crystal  symmetry  system  functional  remark  result  observed
Ti2VSn  P4/mmm  (110) surface, 9.3 Å film  DFT (LDA)  -  work function Φ 4.76 eV  -
Ti3FeIr2  P4/mmm  (101) surface, 8.4 Å film  DFT (r2SCAN)  -  work function Φ 3.72 eV  -
cubic YbPdBi  F$\bar{4}$3m, no. 216  (110) face, 11.7 Å thick film  hybrid DFT (HSE06)  -  work function Φ 3.83 eV  -
tetragonal BaNb$_{7}$O$_{9}$  P4/mmm, no. 123  C-on-O substitution (site 1 of 4), 1 out of 18  DFT (r2SCAN)  -  energy of substitution 5.87 eV  -
trigonal CdZn$_{2}$S$_{2}$Te  P3m1, no. 156  neutral S monovacancy (next to 1 Cd and 3 Zn), 24-atom supercell, referenced to the pure elements  DFT-PBEsol  -  energy of formation 3.11 eV  -
monoclinic ZrIr$_{5}$  P2/m, no. 10  -  DFT (r2SCAN)  -  lattice constant a 3.914 angstrom; lattice parameter b 3.905 angstrom; c lattice constant 6.248 angstrom; calculated density 19.27 g cm⁻³; avg. NN distance r$_{NN}$ 2.725 angstrom; mean interatomic distance between zirconium and its 12 nearest neighbouring atoms 2.794 angstrom  -
IrSn2  Fm-3m  Cr substituting for Sn, 1 in 16  DFT-PBEsol  -  density of electronic states g(E) within roughly 0.4 eV on either side of the Fermi level 0.457 states/eV per atom; degree of spin polarisation around E$_{F}$ 5.71 %; total spin magnetic moment of the cell 2.025 μB; highest spin moment of any atom 2.639 μB  -
hexagonal MgGa  P$\bar{6}$m2, no. 187  (11$\bar{2}$0) face, 7.9 Å thick film  HSE12  -  work function Φ 3.07 eV  -
orthorhombic Ni$_{8}$ZnSi$_{2}$  Immm, no. 71  (001) face, 15.8 Å thick film  hybrid DFT (HSE06)  -  work function Φ 4.99 eV  -
Ti3Ag4  I4/mmm  -  DFT (r2SCAN)  -  density of electronic states g(E) within roughly 0.4 eV on either side of the Fermi level 0.559 states/eV per atom; degree of spin polarisation around E$_{F}$ 6.10 %; highest spin moment of any atom 0.758 μB  -
monoclinic Ta$_{2}$Pd$_{4}$Au$_{3}$  C2/m, no. 12  -  DFT (r2SCAN)  -  lattice constant a 8.902 angstrom; lattice parameter b 3.930 angstrom; c lattice constant 8.628 angstrom; calculated density 15.92 g cm⁻³; avg. NN distance r$_{NN}$ 2.779 angstrom; β (conventional cell) 107.6 deg  -
PtNi6Zn2  C2/m  (100) surface, 15.1 Å film  DFT-PBEsol  -  work function Φ 4.51 eV  -
InAl5AsSb5  P3m1  Cd substituting for Al (site 1 of 5), 1 in 20  hybrid DFT (HSE06)  -  calculated highest occupied to lowest unoccupied eigenvalue gap 0.000 eV  -
LiH2N  -  neutral Li vacancy in a sheet, 48-atom cell, from the pure elements  DFT-PBEsol  -  energy of formation 3.06 eV  -
orthorhombic IrCo$_{4}$Al$_{5}$  Cmmm, no. 65  neutral Al monovacancy (next to 4 Co and 4 Ir), 40-atom supercell, referenced to the pure elements  PET-OMat-S (machine-learned potential)  -  energy of formation 2.55 eV  -
orthorhombic Sc$_{4}$As$_{3}$Te  Cmmm, no. 65  Lu-on-Sc substitution (next to 5 As and 1 Te), 1 out of 16  r²SCAN+SOC  doubtful: it includes the strain energy of another functional's geometry  energy of substitution -0.15 eV  -
tetragonal Al$_{2}$SiTe  I$\bar{4}$2d, no. 122  (110) face, 14.7 Å thick film  DFT-PBEsol  -  electron affinity 4.55 eV  -
Sc4IrAg3  R-3m  neutral Ag vacancy (next to 3 Ag, 3 Ir and 8 Sc), 32-atom cell  DFT-PBEsol  -  density of electronic states g(E) within roughly 0.4 eV on either side of the Fermi level 0.808 states/eV per atom  -
orthorhombic Au$_{5}$Cu$_{6}$Zn  Immm, no. 71  (001) face, 5.9 Å thick film  vdW-DF2  doubtful  density of electronic states g(E) within roughly 0.2 eV on either side of the Fermi level 0.405 states/eV per atom  -
cubic NaTi$_{2}$O$_{4}$  Fd$\bar{3}$m, no. 227  neutral Na monovacancy, 28-atom supercell, referenced to the pure elements  DFT (r2SCAN)  -  energy of formation 1.84 eV  -
hexagonal YHfPt$_{4}$Ga$_{2}$  P$\bar{6}$m2, no. 187  (11$\bar{2}$0) face, 6.4 Å thick film  DFT-PBEsol  -  density of electronic states g(E) within roughly 0.2 eV on either side of the Fermi level 0.633 states/eV per atom  -
ZnGa5O8  I-4m2  neutral Ga vacancy (6-fold site), 28-atom cell  HSE12s  -  density of electronic states g(E) within roughly 0.4 eV on either side of the Fermi level 0.253 states/eV per atom  -
Ru$_{3}$Ir$_{2}$NiAl$_{2}$  -  slab cut parallel to the (110) plane, about 8 Å thick, orientation given in the ordered crystal's axes, with titanium in place of the outermost aluminum  HSE03  -  work function Φ 4.88 eV  -
orthorhombic W$_{2}$B$_{3}$  Imm2, no. 44  -  N12  doubtful: it includes the strain energy of another functional's geometry  formation energy -0.42 eV/atom  -
tetragonal WZnAl$_{2}$  I$\bar{4}$m2, no. 119  -  HSEsol  -  calculated energy gap 0.00 eV  -
Mg6Pd5Sn  Immm  (010) surface, 10.0 Å film  DFT (r2SCAN)  -  calculated energy gap 0.00 eV  -
orthorhombic ordered Hf$_{1.5}$Zr$_{0.5}$Co  Pmc2$_{1}$, no. 26  (110) face, 3.8 Å thick film  HISS  -  work function Φ 3.01 eV  -
tetragonal RuCo$_{6}$Zn  P4/mmm, no. 123  -  MACE-MPA-0 (machine-learned potential)  -  volume 11.7 Å³ per atom  -
monoclinic Y$_{2}$CuSe  P2$_{1}$/m, no. 11  -  HISS  -  density of electronic states g(E) within roughly 0.4 eV on either side of the Fermi level 0.448 states/eV per atom  -
orthorhombic PbClBr  Pnma, no. 62  In-on-Pb substitution, 1 out of 8  DFT (r2SCAN)  -  energy of substitution 1.28 eV  -
Sr5Nb4O15  P-3m1  -  PET-OMAD-S (machine-learned potential)  -  volume 13.1 Å³ per atom  Sr5Nb4O15 (P-3c1): volume = 13.30 Å³/atom (293 K, diffraction)
L12 TaCo3  Pm-3m  W substituting for Ta, 12.5% W  WC  -  density of electronic states g(E) within roughly 0.4 eV on either side of the Fermi level 1.024 states/eV per atom  -